Computed values

La2LuScO6 (P3m1); DFT (PBEsol); electron effective mass 1.27 mₑ
Sn3SSe5, Sb substituting for Se (site 3 of 5) in a sheet, 1 in 15; HSE06 hybrid DFT (remark: doubtful); electron affinity (EA) 5.55 eV
AlTaO4 (001) (C2/m), 6.2 Å film; DFT (PBE); mean nearest-neighbor separation 1.874 Å; height difference between the highest and lowest nuclei in the film 4.628 Å; smallest interatomic separation 1.801 Å
ZnB2CSi (Pmn2_1); SCAN (remark: doubtful: it includes the strain energy of another functional's geometry); ΔEf 0.43 eV per atom
Hf2Au (I4/mmm), point defect Ti_Hf, under -0.75% of biaxial strain in the (001) plane, 1 in 18; r2SCAN+SOC (remark: doubtful: it includes the strain energy of another functional's geometry); energy of substitution 0.21 eV
Hf6CN5 (100) (C2/m), 20.3 Å film; DFT (PBEsol); surface formation energy 1.57 J m⁻²
Ti2Sn3Se10 (C2/m); PBE+D3(BJ); near-Fermi-level density of states (DOS, window half-width ≈ 0.4 eV) 0.328 states/eV per atom
GaBSb2 (11-20) (R3m), 8.0 Å film; DFT (PBE); electron affinity (EA) 4.21 eV
CsKTe3 (Cmc2_1); HSE06@PBE; calculated minimum direct band gap 0.911 eV
anatase HfO2; DFT (PBEsol); a-axis length 3.973 Å; c lattice constant 10.46 Å
Mg2GeSiO6 (R3); PBEsol0; calculated max. energy gap near EF 7.256 eV; calculated gap between the highest occupied and lowest unoccupied levels 7.256 eV
CoNiCu (P3m1); PET-OMat-S (machine-learned potential) (remark: without LO-TO splitting); maximum zone-center phonon frequency (no LO-TO splitting) 267 1/cm
RuNiSi2 (P4/mmm); DFT (PBE); near-Fermi-level density of states (DOS, window half-width ≈ 0.2 eV) 0.341 states/eV per atom; average Fermi velocity 4.789 10⁵ m/s
palladosilicide (Pd2Si), (10-10) facet, 22.4 Å film; PET-MAD-S 1.6 (machine-learned potential); surface formation energy 1.63 J m⁻²
Fe (Fm-3m), (111) surface, 5.9 Å film; DFT-LDA; near-Fermi-level density of states (DOS, window half-width ≈ 0.2 eV) 1.587 states/eV per atom; maximum local spin moment 0.000 μB
ThNi2 (Fd-3m), neutral point defect B_i, 24-atom cell; r2SCAN+rVV10; near-Fermi-level density of states (DOS, window half-width ≈ 0.4 eV) 0.878 states/eV per atom
ordered Ge0.25Si0.75O2 (Cmmm), neutral point defect Si_Ge, 48-atom cell, from the pure elements; r2SCAN meta-GGA; formation energy -3.25 eV
Ca2WMoO8 (I-4); PET-OMat-S (machine-learned potential); G_VRH 27.93 GPa; VRH-averaged elastic modulus E 74.37 GPa; c11 126.3 GPa; c12 61.86 GPa; c13 44.34 GPa; c33 112.5 GPa
Ge3As4 (P31c), neutral point defect V_Ge (site 2 of 2), 28-atom cell, Ge-rich; MS2 (remark: doubtful: it includes the strain energy of another functional's geometry); formation energy 0.88 eV
SnGeBi4Te8 (C2/m); rev-vdW-DF2; a-axis length 27.82 Å; cell length b 4.402 Å; c lattice constant 7.641 Å; crystallographic density Dx 7.301 g/cm^3; mean nearest-neighbor separation 3.067 Å; conventional unit cell angle β 95.39 °
zinc-blende Si0.5Sn0.5 (110), 10.6 Å film, hydrogen-capped; DFT (PBE); ionization potential 4.52 eV
K3B2Nb3O12 (P-62m), neutral point defect Nb_K, 40-atom cell, from the pure elements; PW91 (remark: doubtful: it includes the strain energy of another functional's geometry); formation energy 5.83 eV
Fe3Co2Ni (110) (P4/mmm), 4.1 Å film; DFT (PBE); near-Fermi-level density of states (DOS, window half-width ≈ 0.2 eV) 0.698 states/eV per atom; maximum local spin moment 2.928 μB
PbSi4C5 (R3m), neutral point defect V_Si (site 2 of 4), 30-atom cell; vdW-DF-C09 (remark: doubtful: the moment doesn't fit the electron count, so bands are partly filled on this k-mesh); net spin magnetic moment per cell 1.103 μB; maximum local spin moment 0.463 μB
TaNbO5 (Pm), neutral point defect V_O (site 5 of 5), 28-atom cell; DFT (PBE) (remark: doubtful: the moment doesn't fit the electron count, so bands are partly filled on this k-mesh); net spin magnetic moment per cell 1.314 μB; maximum local spin moment 0.568 μB
Mg4Zn4Te5Se3 (Pm); DFT (PBE); electron effective mass 0.13 mₑ
ordered Mg0.75Cd0.25 (Pm-3m); DFT-LDA; near-Fermi-level density of states (DOS, window half-width ≈ 0.2 eV) 0.404 states/eV per atom; average Fermi velocity 10.61 10⁵ m/s
Co2AlSi2 (P-3m1); DFT (PBE); near-Fermi-level density of states (DOS, window half-width ≈ 0.2 eV) 0.304 states/eV per atom
ZnSiCS, film, in (11-20) orientation,, about 8 Å thick (on the ordered crystal's own axes), with Se for the outermost S; DFT (PBEsol); ionization potential 4.76 eV
Cd6S5Te (P3m1), neutral point defect V_Cd (site 3 of 6), 36-atom cell, from the pure elements; DFT (PBEsol); formation energy 3.73 eV
SrH2 (Fm-3m); DFT (PBE); volume 16.9 Å³ per atom; vs expt.: SrH2 (Pnma): volume = 14.93 Å³/atom (293 K, diffraction)
GaN, film, in (10-10) orientation,, about 14 Å thick, with In for the outermost Ga; PBE+D3; ionization potential 4.58 eV